{"compound": "Ti₂PbSr₃O₉", "space_group": "P3̄m1, #164", "system": "on the lattice of Sr3PbSn2O9", "method": "MS-PBEl", "calculated Eg^dir [eV]": 1.972}
{"compound": "ZnCu₂GeS₂Se₂", "space_group": "C2, #5", "method": "GGA-PBEsol", "remark": "doubtful: the gap is so narrow that the bands may be crossed or inverted", "calculated Eg^dir [eV]": 0.081, "observed": "ZnCu2GeS2Se2 (alloy, I-4): band gap 1.69 eV (film, external quantum efficiency edge)"}
{"compound": "C10H4N2S2", "space_group": "P-1", "system": "+1% biaxial strain in the (010) plane, other dimensions held", "method": "rVV10", "calculated Eg^dir [eV]": 1.992}
{"compound": "C₇H₆N₄S₃", "space_group": "P1̄, #2", "method": "GW (G0W0@PBEsol)", "calculated Eg^dir [eV]": 3.837}